Calculated properties

PrHI2 (space group P63/mmc) by HSE12s (remark: doubtful) => calculated band gap 2.96 eV
EuAs₂O₄I (space group P4/mmm) by MACE-MPA-0 (machine-learned potential) => volume 15.7 Å³/atom
orthorhombic AgAlO₂, +1.5% axial strain in the [001] direction by HSE => calculated band gap 2.40 eV; vs lab value: unstrained AgAlO2 (Pna21): band gap = 2.95 eV (powder)
ZrV₄W (space group F4̄3m), under 3 GPa pressure by GGA-PBEsol => volume 14.6 Å³/atom
YScAl₂N₄ (space group R3m) by SevenNet-0 (machine-learned potential) => E_form -1.36 eV/atom
NiAlGe (space group F4̄3m), under 8 GPa pressure by HSE => volume 13.8 Å³/atom
W2GaC (space group P63/mmc) by GGA-PBEsol (remark: without LO-TO splitting) => top zone-centre optical mode 645 cm-1
Mg₃Sc₂Au₂Zn (space group P4̄m2) by SevenNet-l3i5 (machine-learned potential) => volume 19.0 Å³/atom